Simulation summary

With SOGGA, we obtain for Zr4PtAg (space group P4/mmm) a volume per atom of 19.9 Å³/atom.

Calculations on triclinic Cu2InAlSSe3 (space group P1, No. 1) with MACE-MPA-0+D3(BJ) (machine-learned potential) yield a formation energy per atom of -0.55 eV atom⁻¹.

Calculations on MgAg2SiS4 (space group I-4) with DFT (r2SCAN) yield an elastic modulus C13 of 55.72 GPa, an elastic modulus C33 of 77.08 GPa, an elastic modulus C44 of 19.52 GPa, a Poisson's ratio (Hill) of 0.378, a polycrystalline longitudinal sound velocity of 4.750 km/s and an isotropic aggregate VS of 2.103 km/s.

Calculations on 1T-VSe2 (space group P-3m1) (-1% uniaxial strain along [0001]) with AM05+SOC yield a magnetic moment per atom of 0.21 Bohr magnetons per atom.

With DFT (r2SCAN), we obtain for tetragonal WMoN (space group P4/nmm, No. 129) (remark: without LO-TO splitting) a top zone-centre optical mode of 591 cm⁻¹.

Calculations on In2AlGaTe4 (space group P1) with DFT-PBEsol yield a GH of 15.34 GPa, a Hill Young's modulus EH of 37.63 GPa, a Poisson's ratio (Hill) of 0.226, a polycrystalline longitudinal sound velocity of 2.725 km/s and an isotropic aggregate VS of 1.621 km/s.

With PET-OMat-S (machine-learned potential), we obtain for tetragonal MgAg2SbS4 (space group I-42m, No. 121) a formation energy per atom of -0.39 eV atom⁻¹.

With Hartree-Fock, we obtain for tetragonal In2Al3PAs4 (space group I-4m2, No. 119) (+1.2% shear deformation between [001] and [100]) a calculated energy band gap of 7.14 eV.

With hybrid DFT (HSE06), we obtain for tetragonal TaCo2Ni (space group P4/mmm, No. 123) a magnetic moment per atom of 0.23 Bohr magnetons per atom.

Calculations on orthorhombic tantalum pentoxide (Ta2O5) (space group Pmmn, No. 59) (-1.6% (100) biaxial strain) with hybrid DFT (HSE06) yield a calculated energy band gap of 3.64 eV. Experiment gives unstrained Ta2O5 (phase not stated) a band gap of 3.9 eV.

With DFT (r2SCAN), we obtain for rhombohedral In3B2NP4 (space group R3m, No. 160) a volume per atom of 17.7 Å³/atom.

With optB88-vdW, we obtain for Ta5Pt (space group C2/m) (+0.75% biaxial strain in the (100) plane) a mean density of states in a window of roughly ±0.2 eV centred on EF of 0.689 states/eV per atom, a ΔE vs. the undeformed cell of 1.882 meV/atom and a mean in-plane stress (negative in compression) of 2.028 GPa.

Calculations on Ga2AlN2Sb (space group Cm) with PET-OMAD-S (machine-learned potential) yield a lowest zone-center optical phonon frequency (negative if imaginary) of 74.36 cm⁻¹.

With hybrid DFT (HSE06), we obtain for tetragonal cadmium germanium arsenide (CdGeAs2) (space group I-42d, No. 122) (cell parameters taken from ZnGeAs2) a calculated energy band gap of 1.29 eV. Experimentally, unstrained CdGeAs2 (I-42d) has a band gap of 0.53 eV.

Calculations on ScNb2Si (space group P4/mmm) with LDA (VWN) (remark: doubtful) yield an average vF of 2.933 10⁵ m/s.

With DFT-PBEsol, we obtain for CsTlLi2Sn2S4 (space group Cm) a hole conductivity effective mass (directional harmonic mean) of 0.647 m_0, a GH of 6.58 GPa, a Hill Young's modulus EH of 17.42 GPa, a Poisson's ratio (Hill) of 0.323 and a polycrystalline longitudinal sound velocity of 2.347 km/s.

With r2SCAN50, we obtain for tetragonal Ag2HgZrTe4 (space group I-42m, No. 121) a volume per atom of 33.7 Å³/atom.

Calculations on orthorhombic InAl2B2N5 (space group Imm2, No. 44) (uniaxial [001] strain of -1.5%) with MACE-MPA-0+D3(BJ) (machine-learned potential) (remark: without LO-TO splitting) yield a top zone-centre optical mode of 893 cm⁻¹.

Calculations on cubic carbon (C) (space group Fd-3m, No. 227) with PET-MAD-S 1.6 (machine-learned potential) yield a volume per atom of 5.6 Å³/atom. Experiment gives it a volume of 5.67 Å³/atom (283 K, diffraction).

With DFT (r2SCAN), we obtain for tetragonal YCoIrGe2 (space group I-4m2, No. 119) a mean density of states in a window of roughly ±0.2 eV centred on EF of 0.378 states/eV per atom, a GH of 82.48 GPa, a Hill Young's modulus EH of 209.5 GPa, an elastic modulus C11 of 249.1 GPa, an elastic modulus C12 of 107.0 GPa and an elastic modulus C13 of 101.6 GPa.

With BEEF-vdW, we obtain for triclinic Fr2Ag3Au3S4 (space group P-1, No. 2) a formation energy per atom of -0.54 eV atom⁻¹.

Calculations on Ti6PdPt (space group Pm-3) with DFT-PBEsol yield a lowest zone-center optical phonon frequency (negative if imaginary) of 125.5 cm⁻¹.

Calculations on tetragonal Hg2GeSiAs4 (space group I-42m, No. 121) with DFT (r2SCAN) yield a formation energy per atom of 0.05 eV atom⁻¹.

Calculations on tetragonal AlVPd2 (space group P4/mmm, No. 123) with mBEEF yield a volume per atom of 13.9 Å³/atom.

With PET-OMAD-S (machine-learned potential), we obtain for monteponite (cadmium oxide) a volume per atom of 13.0 Å³/atom. When it is measured, the volume is 12.94 Å³/atom (diffraction).

Calculations on tetragonal CaRuAl2 (space group P4/mmm, No. 123) with HSE12+SOC yield a lowest zone-center optical phonon frequency (negative if imaginary) of 151.8 cm⁻¹.

With rVV10, we obtain for rhombohedral Mo2PdTe3Se3 (space group R3, No. 146) (remark: doubtful) a volume per atom of 24.7 Å³/atom.

With hybrid DFT (HSE06), we obtain for ZnPdAu6 (space group I4/mmm) (on the lattice of CdPdAu6) (remark: doubtful) a mean density of states in a window of roughly ±0.2 eV centred on EF of 0.285 states/eV per atom.

Calculations on rhombohedral KYS2 (space group R-3m, No. 166) with WC yield a calculated energy band gap of 2.23 eV. Experimentally, KYS2 (R-3m) has a band gap of 4.01 eV (doped, band edge in photoluminescence excitation).

With DFT (r2SCAN), we obtain for cubic CuAu3I4 (space group P-43m, No. 215) a formation energy per atom of -0.09 eV atom⁻¹.

Calculations on monoclinic MgThBr6 (space group C2/m, No. 12) with PET-MAD-S 1.6+D3(BJ) (machine-learned potential) yield a lowest zone-center optical phonon frequency (negative if imaginary) of 39.01 cm⁻¹.

Calculations on orthorhombic Zn2PN3 (space group Cmc2_1, No. 36) (uniaxial [100] strain of +2%) with DFT-PBEsol yield a ΔE vs. the undeformed cell of 3.444 meV/atom and a σ_uniaxial (tensile > 0) of 5.309 GPa.